First-principles data

| Crystal | Symmetry | System | Method | Mean atomic volume [Å³ per atom] | lab value |
|---|---|---|---|---|---|
| tetragonal BaFe₂As₂ | - | - | RPBE | 21.5 | volume 20.43 Å³/atom (293 K, diffraction) |
| orthorhombic Ta₂S₅ | Cmmm, #65 | - | r2SCAN | 25.0 | - |
| hexagonal ZrMo₂N₃ | P6₃22, #182 | +1.2% biaxial strain parallel to (112̄0) | PET-OMat-S (machine-learned potential) | 10.9 | - |
| InC | Fm-3m | - | PBEsol | 13.4 | - |